r2SCAN meta-GGA predicts that Be3Zn3S5Se (space group P3m1, No. 156) (ε_biax = +1% in the (0001) plane) has a unit cell dimension a of 3.694 Å, a c-axis length of 18.02 Å, a crystal density of 3.606 g cm⁻³, an average nearest-neighbour interatomic distance of 2.207 Å, a shortest Zn–neighbor distance in the first coordination shell of 2.299 Å and a distance from zinc to the furthest atom in its first coordination sphere of 2.371 Å. DFT-LDA predicts that CaO2 (space group C2/c) (+3% uniaxial strain along [010], other dimensions held) has a strain-induced change in total energy of 5.894 meV per atom and a uniaxial normal stress (compression negative) of 5.211 GPa. vdW-DF-C09 gives CsRbSnBrCl3I2 (space group C2, No. 5) a formation energy per atom of -1.70 eV atom⁻¹. DFT (PBEsol) predicts that LaIr2B2C (space group I4/mmm, No. 139) has a DOS within ~0.2 eV of EF of 0.396 states/eV per atom, a ħω_p (directional average) of 4.751 eV, a bare in-plane plasma frequency ωp,ab of 5.154 eV, a Drude ħω_p (c-axis component) of 3.820 eV, an orientation-averaged ρλ product of 12.74 10⁻¹⁶ Ω m² and an in-plane ρ0 × λ (⊥ c) of 11.46 10⁻¹⁶ Ω m². DFT-LDA gives YSc4GaN6 (space group Pmmm, No. 47) a volume per atom of 11.2 A^3/atom. r2SCAN meta-GGA predicts that cadmium(II) sulfide (CdS) (space group R3m, No. 160) (remark: without LO-TO splitting) has a top zone-centre optical mode of 295 cm^-1. Measurements on CdS (F-43m) find a highest zone-centre phonon of 246 cm⁻¹ (film, 4.1 nm, 100 K, in situ resonant Raman). AM05 gives Mg5S2Se2Te (space group R3m, No. 160) a calculated band gap Eg of 1.42 eV. HSE06 hybrid DFT predicts that L12 CrPd3 (space group Pm-3m, No. 221) (remark: not the ground state) has a net magnetic moment μ of 0.87 Bohr magnetons per atom. DFT (PBEsol) predicts that Bi2Pd (space group C2/m, No. 12) has a volume per atom of 24.1 A^3/atom. As measured, Bi2Pd (I4/mmm) has a volume of 24.46 Å³/atom (diffraction). HSE06 hybrid DFT gives W3GeSi2 (space group P4/mmm, No. 123) a calculated band gap Eg of 0.00 eV. HSE06 hybrid DFT predicts that RuPb2 (space group I4/mcm, No. 140) (using the RuSn2 cell parameters) has a calculated band gap Eg of 0.00 eV. sX-LDA gives LaCuSi (space group P-6m2, No. 187) a DOS within ~0.2 eV of EF of 0.590 states/eV per atom. DFT (PBEsol) gives Mg3BeN2O (space group P4/mmm) a Voigt–Reuss–Hill shear modulus of 71.78 GPa, a Hill Young's modulus EH of 182.1 GPa, an elastic constant C11 of 284.8 GPa, an elastic constant C12 of 26.70 GPa and an elastic constant C13 of 60.21 GPa. r2SCAN meta-GGA gives wolframite-type ScNbO4 (space group P2/c) a unit cell dimension a of 4.828 Å, a lattice parameter b of 5.694 Å, a c-axis length of 5.101 Å, a crystal density of 4.781 g cm⁻³, an average nearest-neighbour interatomic distance of 1.944 Å and a conventional-cell β of 91.13 degrees. DFT (PBEsol) gives KRb3Ag4Se4 (space group I4mm, No. 107) a conduction-band effective mass of 0.11 mₑ. HSEsol predicts that chromium monophosphide (CrP) (space group I41md, No. 109) has a DOS within ~0.2 eV of EF of 0.580 states/eV per atom and an avg. Fermi velocity vF of 3.730 10⁵ m/s. r2SCAN meta-GGA predicts that ordered Sc0.75In0.25N (space group Cmmm, No. 65) (ε_biax = +3% in the (001) plane) has a distance from nitrogen to the furthest atom in its first coordination sphere of 2.414 Å and an out-of-plane strain normal to (001) of -1.291 %. HSE06 hybrid DFT predicts that Tl2HSBr (space group P4mm, No. 99) has a formation energy per atom of -0.52 eV atom⁻¹. HSE06 hybrid DFT gives CuPt3Cd8 (space group Pm-3m, No. 221) a volume per atom of 21.7 A^3/atom. LAK gives ordered Mg0.5Cd0.5Te (space group P-4m2, No. 115) (ε_biax = +1.2% in the (001) plane) a volume per atom of 36.3 A^3/atom. DFT (PBEsol) gives Y2PtAu (space group Amm2, No. 38) a Poisson's ratio (Hill) of 0.360, a polycrystalline longitudinal sound velocity of 3.692 km/s, a polycrystalline transverse sound velocity of 1.726 km/s and a Debye temperature ΘD from the average sound velocity of 205.7 K. DFT (PBEsol) predicts that BaAgGe3 (space group I4mm, No. 107) has a compression modulus of 65 GPa. BEEF-vdW predicts that Ta2PtPd (space group Cmmm) (+1% biaxial strain in the (001) plane) (remark: without LO-TO splitting) has a top zone-centre optical mode of 185 cm^-1. BLYP predicts that Sn4Ge7Si (space group P3m1, No. 156) (ε_biax = -2% in the (0001) plane) (remark: doubtful) has a strain-induced change in total energy of 6.838 meV per atom.